Simulation summary

Task: estimate the QSGW result for FeAuF6 (#148).
Answer: calculated band gap 5.56 eV

Task: estimate the r2SCAN50 result for LiNaMoS4 (I-4).
Answer: calculated band gap 4.80 eV

Experimentally, CdTe (phase not stated) has a band gap of 1.44 eV (298 K, one of two phases listed, phase not identified).
Task: estimate the HSE06 hybrid DFT result for cadmium telluride (#36).
Answer: calculated band gap 1.54 eV

Q: What does HISS+SOC give for NbCdBr4 (#12) (on the lattice of NbCdI4)?
A: The calculated band gap is 0.00 eV.

Task: estimate the DFT (PBEsol) result for AgHgInS3 (Cm).
Answer: calculated band gap 0.00 eV

Task: estimate the r2SCAN+SOC result for K2CdSiS3Te (#8).
Answer: calculated band gap 1.62 eV

Q: What does OFR2 give for Y2ScAg (#99)?
A: The calculated band gap is 0.00 eV.

As measured, SiO2 (amorphous, fused silica) has a band gap of 9.0 eV (298 K).
Q: What does GW (G₀W₀@PBE) give for seifertite (silicon dioxide) (#60)?
A: The calculated band gap is 8.28 eV.

Q: What does GLLB-SC give for SrPbTe2 (#166) (on the lattice of SrCaTe2)?
A: The calculated band gap is 2.72 eV.

Task: estimate the HSE06 hybrid DFT result for Cs2KInBr4 (P2/m) (at 4.5 GPa).
Answer: calculated band gap 3.53 eV

Q: What does M06 give for KScTe2 (#160)?
A: The calculated band gap is 2.31 eV.

Experiment gives unstrained ZrS3 (P21/m) a band gap of 1.91 eV.
Task: estimate the HSE06+D3(BJ) result for zirconium trisulfide (#11) (+0.75% uniaxial strain along [100]).
Answer: calculated band gap 1.90 eV

Task: estimate the HSE06 hybrid DFT result for TiTa2Mo (#123).
Answer: calculated band gap 0.00 eV

Q: What does vdW-DF-cx give for LaCuO2 (C2/m)?
A: The calculated band gap is 2.56 eV.

Q: What does HSE12s give for V6N (P-31m)?
A: The calculated band gap is 0.00 eV.

Q: What does rMS-RPBEl give for CdRhNiSn (#216)?
A: The calculated band gap is 0.00 eV.

Q: What does GW (G₀W₀@HSE06) give for ZrAs2O6F2 (#164)?
A: The calculated band gap is 7.47 eV.

Q: What does HSE06 hybrid DFT give for CuNiSb (#129) (on the lattice of RhNiSb)?
A: The calculated band gap is 0.00 eV.

Task: estimate the HSE06 hybrid DFT result for HfPdAgAl (F-43m) (at 5 GPa).
Answer: calculated band gap 0.00 eV

Q: What does HSE06 hybrid DFT give for PtTeBr2 (P21/m)?
A: The calculated band gap is 1.69 eV.

Task: estimate the r2SCAN+D3(BJ) result for Rh2ZnGa (#123).
Answer: calculated band gap 0.00 eV

Q: What does r2SCAN meta-GGA give for magnesium sulphide (#186)?
A: The calculated band gap is 4.14 eV.

Q: What does TASK give for Ti6In2ON (#225)?
A: The calculated band gap is 0.00 eV.

Task: estimate the DFT (PBEsol) result for MgZn5Se4Te2 (#157).
Answer: calculated band gap 1.26 eV